Calculations on cubic LAO (+1% biaxial strain in the (001) plane) with GW (G0W0 from PBE) yield a theoretical minimum direct band gap of 4.821 eV. In experiments on unstrained LaAlO3 (R-3c), the band gap is 5.6 eV (single crystal, optical measurement).

With PBE0@PBE, we obtain for RbLuAsI in R3m (at 4 GPa) a theoretical minimum direct band gap of 3.209 eV.

Calculations on ordered In0.625Al0.375P0.875As0.125 in Cm (+1.5% biaxial strain in the (001) plane) with GLLB-SC yield a theoretical minimum direct band gap of 2.285 eV.

Calculations on BaSrHfTiO6 in F-43m (-2.25% biaxial strain in the (001) plane) with GW (G0W0 from PBE) yield a theoretical minimum direct band gap of 4.061 eV.

With HSE06@PBE, we obtain for an ultrathin sheet of Bi3SbTe6 (+2% uniaxial strain along a shortest lattice vector) a theoretical minimum direct band gap of 1.542 eV.

Calculations on Cs6CuAgO2 in P-6m2 with HSE06 (remark: doubtful: the differences between the cells may be largely numerical noise or rounding) yield a theoretical minimum direct band gap of 2.308 eV.

Calculations on CsTlHfF6 in P3m1 with GW (G0W0 from PBE) yield a theoretical minimum direct band gap of 8.878 eV.

Calculations on InBiS2 in P3m1 with rev-vdW-DF2 yield a theoretical minimum direct band gap of 1.660 eV.

With HSE06@PBE, we obtain for an ultrathin sheet of SnBiSbS4 a theoretical minimum direct band gap of 1.241 eV.

With HSE06, we obtain for BaAg2TiSe4 in I222 a theoretical minimum direct band gap of 0.804 eV.

Calculations on In5S5Cl in P2_1/m (+2.25% biaxial strain in the (001) plane, other dimensions held) with LDA yield a theoretical minimum direct band gap of 1.227 eV.

Calculations on Ca2PbSnF8 in P4mm with HSE06@PBE yield a theoretical minimum direct band gap of 4.322 eV.